DFT results

We ran DFT (PBEsol) on FrScO₂ (No. 194) and found that its theoretical smallest direct gap is 2.817 eV.
We ran rev-vdW-DF2 on CO (No. 198) and found that its theoretical Eg is 5.8 eV.
When Ba₂CdO₃ (No. 71) is calculated with DFT (r2SCAN), the calculated density is 6.599 g/cm³, the average nearest-neighbour interatomic distance is 2.501 Å, the lattice parameter along the a axis is 3.655 Å, the unit-cell edge length b is 5.372 Å, the c is 11.15 Å and the average nearest-neighbor distance at the 6-coordinate Ba site is 2.705 Å.
When LaScAu₂O₆ (No. 10) is calculated with SevenNet-0 (machine-learned potential) (remark: without LO-TO splitting), the highest Γ-point phonon frequency is 680 1/cm.
We ran hybrid DFT (HSE06) on Tl₂MoO₂S₂ (No. 15) and found that its mean atomic volume is 26 Å³ per atom.
We ran DFT (PBEsol) on AlAu₃ (No. 221) and found that its DOS within ~0.2 eV of EF is 0.324 states/eV per atom and its avg. Fermi velocity vF is 10.80 10⁵ m/s.
We ran HSE12s on MoRuIrO₆ (No. 156) (+1% biaxial strain parallel to (0001), zero out-of-plane strain) and found that its theoretical Eg is 0.0 eV.
When Zn4AsPN6 (Cm) (+2% biaxial strain in the (010) plane, other dimensions held) is calculated with PBEsol+D3(BJ), the theoretical smallest direct gap is 2.245 eV.
We ran DFT (r2SCAN) on Mg₄Bi₆O₁₃ (No. 38) and found that its calculated density is 7.280 g/cm³, its average nearest-neighbour interatomic distance is 2.013 Å, its lattice parameter along the a axis is 7.200 Å, its unit-cell edge length b is 15.95 Å, its c is 6.192 Å and its average nearest-neighbor distance at the 7-coordinate Mg site is 2.525 Å.
We ran r²SCAN+rVV10 on SnTiSe2Te2 (P2/m) and found that its min. optical phonon freq. at Γ (imag. as negative) is 47.90 1/cm.
We ran DFT (PBEsol) on MnRh₂Ga (No. 225) ([001] axis strained uniaxially by +1.5%) and found that its mean atomic volume is 13 Å³ per atom.
When Ta2GeSi3 (Amm2) is calculated with DFT (PBEsol), the aggregate compressional wave velocity VP is 6.226 km s⁻¹, the shear sound speed (polycrystalline) is 3.848 km s⁻¹ and the Debye temperature from elastic constants is 515.0 K.
When Be3ZnS2Se2 (R3m) is calculated with DFT (PBEsol), the Debye temperature from elastic constants is 452.2 K.
When NbCo2 (Immm) is calculated with PET-OMat-S (machine-learned potential) (remark: without LO-TO splitting), the highest Γ-point phonon frequency is 221 1/cm.
When FeCo₂PtN (No. 123) is calculated with r²SCAN+rVV10, the formation energy from the elements is -0.2 eV per atom.
When unstrained VB2 (P6/mmm) is measured, the volume is 7.93 Å³/atom (295 K, diffraction). When hexagonal VB₂ ([0001] axis strained uniaxially by +1.5%) is calculated with DFT-LDA, the mean atomic volume is 8 Å³ per atom.